First-principles data

We ran r2SCAN+U on triclinic Cs₃NiO₂(O₂)₂ [#1] and found that its enthalpy of formation is -1.09 eV atom⁻¹.
We ran PBE on orthorhombic Na₃La₂(BO₃)₃ [#38] and found that its volume per atom is 12.8 Å³/atom.
We ran r2SCAN on VZn [P4/nmm] and found that its volume per atom is 13.8 Å³/atom.
When monoclinic Rb₂KCrO₄ [#12] is calculated with r2SCAN+U, the density is 3.58 g cm⁻³ and the energy relative to the most stable decomposition products is 1 meV/atom.
We ran r2SCAN on KPt(PO4)2 [C2/m] (remark: the magnetic order is undecided) and found that its magnetization M is 0.00 μB/atom.
We ran DD-r2SCANH with spin-orbit coupling on rhombohedral rubidium cyanate [#160] and found that its computed energy band gap is 8.49 eV.
When Li7Fe4O12 [P1] is calculated with r2SCAN+U, the magnetization M is 0.00 μB/atom.
We ran r2SCAN on tetragonal MoFeCo₄Ga₂ [#123] and found that its maximum magnetic moment on an individual atom is 3.08 μB, its μ_0M_s is 0.97 T, its magnitude of the spin polarization at the Fermi level is 98 % and its energy change from FM to the most stable non-FM ordering is 10 meV per magnetic atom.
When rhombohedral CrV(BO₃)₂ [#148] is calculated with r2SCAN+U, the magnetization M is 0.50 μB/atom.
When trigonal praseodymium oxyselenide [#164] is calculated with HSE06 (remark: 4f levels left out), the computed direct band gap is 3.68 eV.
When cubic Fe₆GaSn [#225] is calculated with PBE, the maximum magnetic moment on an individual atom is 2.34 μB, the μ_0M_s is 1.52 T, the magnitude of the spin polarization at the Fermi level is 58 % and the energy change from FM to the most stable non-FM ordering is 142 meV per magnetic atom.
When tetragonal Mn₄ThN₄ [#87] is calculated with r2SCAN+rVV10, the maximum magnetic moment on an individual atom is 3.31 μB, the μ_0M_s is 0.00 T, the magnitude of the spin polarization at the Fermi level is 0.0 % and the energy change from FM to the most stable non-FM ordering is -358 meV per magnetic atom.
We ran r2SCAN+U on monoclinic MnVF₈ [#12] and found that its density is 3.35 g cm⁻³ and its energy relative to the most stable decomposition products is 90 meV/atom.
We ran r2SCAN on cubic LiTiFeH₆ [#216] and found that its magnetization M is 0.11 μB/atom.
Experimentally, LaB3O6 (C2/c) has a density of 4.2 g/cm³ (single crystal, X-ray density, X-ray diffraction). When α-lanthanum metaborate is calculated with r2SCAN, the density is 4.20 g cm⁻³, the energy relative to the most stable decomposition products is 2 meV/atom and the atomization energy per atom is 6.93 eV atom⁻¹.
We ran r2SCAN+U on monoclinic manganese(III) sulphate [#14] (remark: the magnetic order is undecided) and found that its magnetization M is 0.47 μB/atom.
In experiments on Ba2MgReO6 (Fm-3m), the saturation moment per atom is 0.0307 μB (2 K, magnetometry at 7 T along the easy [110] axis). When cubic double perovskite barium magnesium rhenium oxide is calculated with r2SCAN, the maximum magnetic moment on an individual atom is 0.46 μB, the μ_0M_s is 0.09 T and the energy change from FM to the most stable non-FM ordering is 11 meV per magnetic atom.
In experiments on TiC (cubic, Fm-3m), the bulk modulus is 242 GPa (polycrystal, 293 K). When hexagonal titanium monocarbide [#194] is calculated with r2SCAN, the compression modulus is 252 GPa.
When monoclinic (HClO)₂(Cl₂) [#14] is calculated with r2SCAN+D4, the volume per atom is 19.7 Å³/atom.
We ran r2SCAN on VOs [Pm-3m] and found that its compression modulus is 296 GPa.
When monoclinic Ca₂Cu₂ThSe₅ [#12] is calculated with HSE06, the computed energy band gap is 1.31 eV.
When hexagonal Ti₇B₁₀C₂ [#187] is calculated with PBE, the enthalpy of formation is -1.01 eV atom⁻¹.
We ran HSEsol on NaLaSe2 [R-3m] and found that its magnetization M is 0.00 μB/atom.
We ran r2SCAN on hexagonal KUF₄ [#174] and found that its maximum magnetic moment on an individual atom is 2.56 μB, its μ_0M_s is 0.38 T and its energy change from FM to the most stable non-FM ordering is 1 meV per magnetic atom.
We ran r2SCAN on the (001) surface of VMo3 [P4/mmm] and found that its surface energy γ is 3.66 J m-2.
When monoclinic ZnSiTe₃ [#12] is calculated with r2SCAN+rVV10, the computed energy band gap is 0.94 eV.
We ran GW (G₀W₀@r2SCAN) on hexagonal Cs₂KP [#194] and found that its computed energy band gap is 0.84 eV.
When triclinic TaSbO₃ [#2] is calculated with a Pourbaix diagram (r2SCAN+D4, with tabulated energies of ions and oxides), the max. dissolved or volatilized atom fraction (O and H not counted, pH 1, E = −0.7 to 0.7 V) is 50 %, the volume of O-bearing solid corrosion products normalised to the parent volume where the parent is least stable in the −0.7 to 0.7 V window at pH 1 is 0.0 and the max. ΔG_pbx (pH 1, −0.7 to 0.7 V) is 0.53 eV atom⁻¹.
We ran r2SCAN+rVV10 on monoclinic Ni₂FeSe₄ [#12] and found that its maximum magnetic moment on an individual atom is 3.26 μB, its μ_0M_s is 0.16 T, its magnitude of the spin polarization at the Fermi level is 57 % and its energy change from FM to the most stable non-FM ordering is 24 meV per magnetic atom.
We ran r2SCAN on tetragonal ThCoB₄ [#123] and found that its min. plasma freq. over all directions is 2.67 eV, its intraband plasma frequency maximised over crystal directions is 4.57 eV, its square root of the Fermi-surface average of v_F² is 4.61 10⁵ m/s, its product of bulk resistivity and electron mean free path is 14.5 10⁻¹⁶ Ω m², its best-axis ρλ product is 11.8 10⁻¹⁶ Ω m² and its (ρλ)_max (worst axis) is 27.2 10⁻¹⁶ Ω m².
When orthorhombic Ti₆O₁₁ [#44] is calculated with r2SCAN+U, the magnetization M is 0.00 μB/atom.
We ran optB86b-vdW on rhombohedral NaHoO₂ [#166] and found that its volume per atom is 13.6 Å³/atom.